First-principles data

Q: What does PBE give for Cd2 S1 Se1 (No. 166)?
A: The calculated density is 6.261 g/cm^3, the mean NN distance is 2.796 angstrom, the a is 3.975 angstrom, the cell length c is 19.53 angstrom and the mean distance between the cadmium site and the 6 closest atoms is 2.814 angstrom.

Q: What does PBEsol give for B2 F8 Li1 Na1 (No. 38) (ε_biax = +1% in the (010) plane)?
A: The average electron effective mass is 0.67 mₑ.

Q: What does r2SCAN give for a freestanding sheet of Ge1 Se4 Sn3 (remark: doubtful)?
A: The IP is 4.75 eV.

Q: What does PBEsol+D3(BJ) give for Mg2PCl (R3m) (remark: doubtful: the gap is so narrow that the bands may be inverted)?
A: The average electron effective mass is 0.16 mₑ.

Task: estimate the PBEsol result for CeYIr6B4 (P6/mmm).
Answer: calculated density 14.83 g/cm^3, mean NN distance 2.367 angstrom, a 5.396 angstrom, cell length c 6.330 angstrom and mean distance between the iridium site and the 4 closest atoms 2.221 angstrom

Task: estimate the LDA (VWN) result for Mn1 Ni2 Sn1 (No. 225) (with the lattice vectors of Ni₂MnGa).
Answer: net spin moment 0.91 μB/atom
Experiment gives unstrained Mn1 Ni2 Sn1 (L21, Fm-3m) a saturation moment per atom of 1.05 μB (spontaneous magnetisation at 4.2 or 5 K).

Task: estimate the RPBE result for In2GaAlS6 (Cm) (remark: doubtful: it includes the strain energy of another functional's geometry).
Answer: formation enthalpy -0.56 eV/atom

Task: estimate the HSE06@PBE result for a freestanding sheet of Ga1 In5 Se6.
Answer: calculated band gap 2.13 eV

Q: What does PBE give for Al2 As1 Bi1 (No. 156)?
A: The lowest zone-centre optic mode frequency (negative when imaginary) is 42.80 cm-1.

Task: estimate the PBE+D4 result for In2 S1 Se1 (No. 187).
Answer: mean atomic volume 27.6 Å³ per atom

Q: What does LDA give for Ge4 S1 Se1 Te2 (No. 6) (remark: doubtful: it includes the strain energy of another functional's geometry)?
A: The formation enthalpy is -0.12 eV/atom.

Task: estimate the SevenNet-l3i5 (machine-learned potential) result for MgCdZnTe3 (P3m1).
Answer: G_VRH 13.88 GPa, Hill Young's modulus EH 36.93 GPa, elastic constant C11 58.12 GPa, elastic constant C12 26.78 GPa, elastic constant C13 22.94 GPa and elastic constant C33 64.86 GPa

Q: What does r2SCAN give for Al1 Ga1 N2 (No. 26) (-3% uniaxial deformation along [010], cell otherwise fixed)?
A: The average electron effective mass is 0.27 mₑ.

Q: What does PBE give for a sheet of Sb2Se2Te (remark: doubtful)?
A: The IP is 5.43 eV.

Q: What does PET-OMat-S (machine-learned potential) give for LiAuSb (P-43m)?
A: The formation enthalpy is -0.24 eV/atom.

Task: estimate the optB88-vdW result for AISe (No. 166) (+1.6% strain applied along the [1-100] axis).
Answer: density of states within about 0.2 eV of the Fermi energy 0.374 states/eV per atom, mean Fermi velocity ⟨vF⟩ 4.143 10⁵ m/s, ΔE vs. the undeformed cell 1.098 meV/atom and applied uniaxial stress (σ > 0 for tension) 1.024 GPa

Task: estimate the CHGNet 0.3.0 (machine-learned potential) result for Ge1 Si7 (No. 146).
Answer: lowest zone-centre optic mode frequency (negative when imaginary) 93.13 cm-1

Task: estimate the HSE06@PBE result for GeS2 (P42/nmc) (-4.5% biaxial strain in the (001) plane).
Answer: calculated band gap 2.46 eV
As measured, unstrained GeS2 (amorphous) has an optical gap of 3.07 eV (298 K, Tauc gap).

Task: estimate the PET-OMat-S (machine-learned potential) result for chromium disilicide (No. 225).
Answer: mean atomic volume 14.9 Å³ per atom
Measurements on CrSi2 (P6422) find a volume of 12.02 Å³/atom (diffraction).

Task: estimate the r2SCAN+D3(BJ) result for rock-salt ZnO (Fm-3m) (remark: doubtful: it includes the strain energy of another functional's geometry).
Answer: energy difference ΔE with respect to the wurtzite phase 91.18 meV/atom

Task: estimate the revPBE result for AlNbO4 (P-4m2).
Answer: mean atomic volume 10.2 Å³ per atom

Q: What does MS2 give for Al2 Ga1 In1 S6 (No. 8) (remark: doubtful: it includes the strain energy of another functional's geometry)?
A: The formation enthalpy is -0.89 eV/atom.

Task: estimate the MACE-MPA-0 (machine-learned potential) result for C1 O4 Si1 (No. 150) (remark: without LO-TO splitting).
Answer: maximum zone-center phonon frequency (no LO-TO splitting) 1308 cm-1

Task: estimate the PBE result for CrGa4 (C2/m) (+1% biaxial strain in the (001) plane).
Answer: net spin moment 0.00 μB/atom

Q: What does PBEsol give for RuNbN2 (P3m1) (at 6 GPa)?
A: The mean atomic volume is 12.0 Å³ per atom.

Task: estimate the PBEsol result for Pb1 Se5 Sn4 (No. 139) (ε_biax = -1.6% in the (001) plane).
Answer: a 4.159 angstrom, cell length c 29.98 angstrom, calculated density 6.898 g/cm^3, mean NN distance 2.941 angstrom, shortest Sn–neighbor distance in the first coordination shell 2.941 angstrom and longest Sn–X distance (X = first-shell neighbor) 3.011 angstrom

Task: estimate the PBE result for Cd1 Sn2 Sr1 (No. 38).
Answer: formation enthalpy -0.26 eV/atom

Task: estimate the PBEsol result for Fe1 Pd3 (No. 12) (with the lattice vectors of Ni₃Fe).
Answer: mean NN distance 2.432 angstrom and mean distance between the palladium site and the 12 closest atoms 2.468 angstrom

Task: estimate the PET-MAD-S 1.6 (machine-learned potential) result for As2 Cd1 Pb1 (No. 115) (under 4 GPa).
Answer: lowest zone-centre optic mode frequency (negative when imaginary) 25.17 cm-1

Task: estimate the optB88-vdW result for WMoS4 (P-6m2) (+3% biaxial strain in the (0001) plane).
Answer: directionally averaged hole effective mass (harmonic mean) 0.578 mₑ

Q: What does PBE give for a sheet of WS2?
A: The maximum phonon frequency at Γ (simulation cell) is 425.3 cm-1.

Task: estimate the PBE result for a freestanding sheet of molybdenum(IV) selenide.
Answer: directionally averaged hole effective mass (harmonic mean) 0.642 mₑ and mean in-plane stiffness (2D Young's modulus) 103.6 N/m